DFT results

- HfZr2SSe5 (space group P3m1): TASK calculated band gap 1.12 eV
- C6H5FN2O2 (space group P2_1/c): r2SCAN (remark: doubtful: it includes the strain energy of another functional's geometry) formation energy -0.22 eV/atom
- Ca2Cu2BiSb (space group P-4m2): LDA formation energy -0.57 eV/atom
- LuAuSi (space group P-6m2), +1.5% uniaxial strain along [0001]: r2SCAN volume 19.2 Å³/atom [experiment: unstrained LuAuSi (P-6m2): volume 18.79 Å³/atom (diffraction)]
- Au3BiO6 (space group Cmmm), on the lattice of Cu3BiO6: HSE06 density of states within about 0.2 eV of the Fermi level 0.244 states/eV per atom
- Zr2V2B3 (space group C2/m): LDA density of states within about 0.2 eV of the Fermi level 0.685 states/eV per atom
- SnGe (space group P-6m2): PBEsol lattice constant a 4.306 Å, lattice constant c 7.105 Å, density 5.571 g/cm³, mean distance to the nearest neighbour 2.559 Å
- Co4PtCu (space group P-6): LDA bulk modulus 256 GPa
- H4SnNI3 (space group R3): MACE-MPA-0 (machine-learned potential) (remark: without LO-TO splitting) highest zone-center phonon 3193 cm-1
- Mn3Sn2 (space group Pnma), +1.8% shear strain between [100] and [010]: HSE06 (remark: doubtful) energy relative to the unstrained cell 0.760 meV/atom, shear stress 0.656 GPa
- Mo2Cr2C3 (space group C2/m), -0.75% uniaxial strain along [010]: OFR2 density of states within about 0.2 eV of the Fermi level 0.679 states/eV per atom
- Zr3VN (space group C2/m): mBEEF density of states within about 0.2 eV of the Fermi level 0.782 states/eV per atom
- Ti3Sb (space group Pm-3n): r2SCAN volume 17.7 Å³/atom [experiment: volume 17.76 Å³/atom (diffraction)]
- Mn3Bi (space group Cmcm): MS-PBEl (remark: doubtful: it includes the strain energy of another functional's geometry) formation energy 0.20 eV/atom
- LaGaB2O6 (space group R-3), on the lattice of YGaB2O6: SevenNet-0 (machine-learned potential) elastic constant C44 50.44 GPa, Poisson's ratio (Hill average) 0.358, longitudinal speed of sound in a polycrystal 6.980 km/s, transverse speed of sound in a polycrystal 3.283 km/s, elastic Debye temperature 503.2 K
- 1T-NbSe2, -1.2% uniaxial strain along [1-100]: r2SCAN+rVV10+SOC density of states within about 0.2 eV of the Fermi level 0.571 states/eV per atom, mean Fermi velocity 4.714 10⁵ m/s
- Ge2SeTe (space group Cm): LDA formation energy -0.17 eV/atom
- Ba2Pd4AuBi3 (space group P-4m2): PBEsol volume 24.6 Å³/atom
- NaBaVF6 (space group P312), +0.5% biaxial strain in the (0001) plane: HSE06 lattice constant a 5.667 Å, lattice constant c 5.386 Å, density 3.606 g/cm³, mean distance to the nearest neighbour 2.063 Å, shortest distance from F to its first shell of neighbours 1.951 Å, longest distance from F to its first shell of neighbours 1.951 Å
- defect chalcopyrite HgGa2Te4 (space group I-4): PBEsol volume 31.3 Å³/atom
- ZrTiNbSb (space group I4/mmm): HSE06 calculated band gap 0.00 eV
- TlPtBiO6 (space group P312): TM formation energy -0.78 eV/atom
- TiNb5NiPt (space group Pmm2): MS-PBEl calculated band gap 0.00 eV
- SrZrTeO6 (space group P312): r2SCAN0 calculated band gap 5.88 eV
- In3Ga4P3As4 (space group R3m): r2SCAN calculated band gap 0.29 eV
- WSnTe4 (space group Cm): LDA (remark: doubtful: it includes the strain energy of another functional's geometry) formation energy 0.13 eV/atom
- Y2Pt3PdSn2 (space group P3m1): PBEsol lowest optical phonon at the zone centre (negative if imaginary) 58.99 cm⁻¹
- Ge5STe4 (space group R-3m): r2SCAN (remark: doubtful: the gap is so narrow that the bands may be crossed or inverted) calculated band gap 0.12 eV
- Hf4AlC2Se (space group P-6m2), +1.5% biaxial strain in the (0001) plane: optB86b-vdW density of states within about 0.2 eV of the Fermi level 0.200 states/eV per atom
- Pb3Cd2S5 (space group I4/mmm), +1.5% biaxial strain in the (100) plane, other dimensions held: r2SCAN hole mass (harmonic mean over directions) 0.281 m_e, energy relative to the unstrained cell 4.819 meV/atom, mean in-plane stress, positive in tension 2.021 GPa
- InGa2B2Bi5 (space group R3m), +1.2% biaxial strain in the (0001) plane: r2SCAN lattice constant a 4.331 Å, lattice constant c 53.84 Å, density 7.521 g/cm³, mean distance to the nearest neighbour 2.564 Å, shortest distance from In to its first shell of neighbours 2.851 Å, longest distance from In to its first shell of neighbours 2.915 Å
- VNi5Cu2 (space group I4/mmm), +2.4% biaxial strain in the (001) plane: HSE06 density of states within about 0.2 eV of the Fermi level 0.308 states/eV per atom